Experiment gives LiGe2VO6 (P21/c) a volume of 11.04 Å³/atom (diffraction). With r2SCAN+U, we obtain for LiGe2VO6 in #14 a volume of 11.1 Å³/atom.
With r2SCAN+rVV10, we obtain for Hg2Nb2O7 pyrochlore a volume of 13.0 Å³/atom.
As measured, K2Ag2SnSe4 (P2/c) has a volume of 27.74 Å³/atom (diffraction). Calculations on K2Ag2SnSe4 in P2/c with r2SCAN+rVV10 yield a volume of 27.5 Å³/atom.
Calculations on ordered Mg0.5Zn0.5Te0.5Se0.5 in #160 with HSE06+D3 yield a volume of 26.5 Å³/atom.
Calculations on NaAgBi in #129 with r2SCAN+rVV10 yield a volume of 25.4 Å³/atom.
Calculations on Mn5Si in C2/m with r2SCAN yield a volume of 12.5 Å³/atom.
With HSE06, we obtain for CaCrO3 in #62 a volume of 10.4 Å³/atom.
In the lab, Pb2Te3O8 (Cmcm) shows a volume of 16.76 Å³/atom (293 K, diffraction). Calculations on Pb2Te3O8 in #63 with r2SCAN yield a volume of 17.0 Å³/atom.
With r2SCAN, we obtain for PdV2O6 in P-1 a volume of 11.5 Å³/atom.
With r2SCAN, we obtain for Ca3PtAl8O16 in Cm a volume of 10.4 Å³/atom.
Calculations on La35ScMo6O72 in P1 with r2SCAN yield a volume of 15.9 Å³/atom.
With r2SCANh, we obtain for SrMg7Zn24O32 in P1 a volume of 11.9 Å³/atom.
Calculations on Cu3PTe4 in I-42m with r2SCAN+rVV10 yield a volume of 25.2 Å³/atom.
Calculations on Ca5InAl5 in P-6m2 with r2SCAN yield a volume of 25.5 Å³/atom.
With r2SCAN, we obtain for BaCd2O3 in Pmmn a volume of 16.1 Å³/atom.
With r2SCAN, we obtain for MgScCrS4 in #74 a volume of 20.2 Å³/atom.
With r2SCAN, we obtain for TiCoRuAl in #216 a volume of 12.9 Å³/atom.
With r2SCANh, we obtain for HgGaSbTe in R3m a volume of 31.6 Å³/atom.
Calculations on Mg6HfS8 in Fm-3m with r2SCAN yield a volume of 18.8 Å³/atom.
With r2SCAN, we obtain for MoRh16Pt7 in Cm a volume of 14.2 Å³/atom.
Calculations on HgZn2Se3 in #9 with r2SCAN yield a volume of 24.8 Å³/atom.
With r2SCAN, we obtain for PtSi7O16 in #5 a volume of 15.0 Å³/atom.
With r2SCAN, we obtain for Ti2CO in #141 a volume of 10.0 Å³/atom.
With r2SCAN, we obtain for Sc2V3O8 in #12 a volume of 10.8 Å³/atom.
Calculations on doubly ordered perovskite NaNdMnWO6 with r2SCAN+U yield a volume of 12.3 Å³/atom.
With r2SCAN, we obtain for LuZr2N3 in #12 a volume of 12.4 Å³/atom.
Calculations on CaNi4B4 in #86 with r2SCAN yield a volume of 10.4 Å³/atom.
Calculations on Y8ZrV7O32 in #82 with B3LYP yield a volume of 12.3 Å³/atom.
With r2SCAN+rVV10, we obtain for Sc3GaO6 in #206 (no spin) a volume of 11.3 Å³/atom.
Calculations on Sr9Ni7O21 in R-3c with r2SCAN+U yield a volume of 12.5 Å³/atom.
With r2SCAN, we obtain for Y2Se3 in #70 a volume of 29.1 Å³/atom.
With r2SCAN+rVV10, we obtain for TlErTe2 in #166 a volume of 33.4 Å³/atom.